Calculated properties

compound  symmetry  system  experimental value  functional  remark  result
LiCu4Mg5(SO4)5F5  P-1, triclinic  -  -  r2SCAN  -  volume 11.5 Å³ per atom
C-type Dy2O3  -  -  bulk modulus 150.6 GPa (polycrystal, sonic resonance)  LDA  -  bulk modulus 167 GPa
Sr4Sm4Ga3AlO16  P4mm  -  -  G0W0 from r²SCAN  4f levels left out  theoretical band gap by G0W0 3.88 eV
(331)-oriented intermetallic IrInSn surface  F-43m, cubic  -  -  r²SCAN+rVV10  -  surface energy 1.24 J/m²
intermetallic CsPt2Zn2  I4/mmm, tetragonal  -  -  r²SCAN+rVV10  -  density 10.32 g/cm³; energy above competing phases 337 meV/atom; cohesive energy 3.44 eV/atom; states at Fermi level 0.31 per eV per atom
magnesium beryllium sulfide (MgBe2S3)  Cc, monoclinic  -  -  r2SCAN  -  density 2.27 g/cm³; energy above competing phases 66 meV/atom; cohesive energy 4.34 eV/atom
Bi2Cu4ThO4S4  I4/mmm  (001) surface  -  r²SCAN+rVV10  -  surface energy 0.23 J/m²
CaCN2  R-3m, rhombohedral  -  -  r2SCAN  -  net magnetic moment 0.00 μB per atom
ScSiSe3  R-3, rhombohedral  -  -  r²SCAN+rVV10  -  binding energy of a hydrogen-like donor 212.1 meV; orbital radius of a hydrogen-like donor 3.2 Å; static permittivity that screens a point charge 10.9
copper magnesium oxide (CuMgO2)  Cmme, orthorhombic  -  -  r²SCAN+U  -  density 5.27 g/cm³; energy above competing phases 29 meV/atom
BC9N2  Pm, monoclinic  -  -  r²SCAN+rVV10  -  exfoliation energy 29.0 meV/Å²; exfoliation energy without the dispersion term 12.5 meV/Å²
Co2Pt5Cu  I4/mmm  -  -  r2SCAN  -  formation energy -0.14 eV per atom
SrB5C2N2H3  Cm, monoclinic  Be(B) defect  -  r²SCAN, against HSE06's band edges  -  defect's donor level, below the conduction-band bottom 1.93 eV; defect's acceptor level, above the valence-band top 1.15 eV; defect's deepest level, from the nearer band edge 1.15 eV
Ca6CrRuN6  R3  -  -  r2SCAN  -  formation energy -0.97 eV per atom
CoAl2O4  Pnma  -  CoAl2O4 (Fd-3m): Young's modulus 285 GPa (ceramic, 298 K, extrapolated to zero porosity)  r²SCAN+U+rVV10  -  shear modulus 84 GPa; Young's modulus 216 GPa
(001)-oriented Hf3Si4Se surface  I-4m2, tetragonal  -  -  r2SCAN  -  surface energy 0.22 J/m²
Ca2As2O7  C2/c, monoclinic  -  -  r2SCAN  -  hole self-trapping energy 1.13 eV; depth of the self-trapped hole's level 2.77 eV; depth of the level of a hole self-trapped on O 2.77 eV
BaBeO2  R-3c  (02-21) surface  -  r2SCAN  -  surface energy 0.72 J/m²
(001)-oriented Rb4BaLa2ThO8 surface  Cmce, orthorhombic  -  -  r2SCAN  -  semilocal ionisation energy 1.48 eV; semilocal electron affinity -2.27 eV
NaSiSe2  C2/m, monoclinic  -  -  HSE06  -  theoretical band gap 3.12 eV
BiO(AsO4)  C2/c, monoclinic  -  -  HSE06  -  theoretical least direct gap 2.39 eV; theoretical band gap with spin-orbit coupling 2.42 eV
LaNiIrAs2  P4/nmm  (112) surface  -  BEEF-vdW, on RPBE's structures  -  adsorption energy of O by BEEF-vdW -0.01 eV; adsorption energy of CO by BEEF-vdW -1.43 eV; adsorption energy of O less that of CO by BEEF-vdW 1.42 eV
(NO2)8(PClF5)(PF6)7  Amm2, orthorhombic  -  -  HSE06+D3  -  net magnetic moment 0.00 μB per atom
potassium titanium molybdenum sulfide (KTi3Mo10S26)  P-6, hexagonal  -  -  r2SCAN  -  theoretical band gap 0.00 eV
MgBeGa  Pnma  (110) surface  -  r2SCAN  -  surface energy 1.03 J/m²
K2Sc6Se6S3  P-31m  -  -  r2SCAN  -  theoretical band gap 0.00 eV
AgFe(CO3)(SeO3)  R3, rhombohedral  -  -  r²SCAN+U  -  shear modulus 33 GPa; Young's modulus 88 GPa
zirconium niobium silicide (Zr2Nb3Si4)  P21/c, monoclinic  -  -  r2SCAN  -  bulk modulus 178 GPa
Ba3Hf2TaNbO12  Cmmm, orthorhombic  -  -  HSE06  -  volume 14.3 Å³ per atom
Nd2Ni2In  Immm  -  -  r2SCAN  -  density 8.08 g/cm³; energy above competing phases 41 meV/atom; states at Fermi level 0.72 per eV per atom
iron aluminum telluride (FeAl2Te4)  R-3m, rhombohedral  -  -  r²SCAN+rVV10  -  bulk modulus 30 GPa
YVO3  Pnma  start: r²SCAN  -  DFT (r²SCAN)  -  band gap of the r2SCAN run from which G0W0 starts 0.30 eV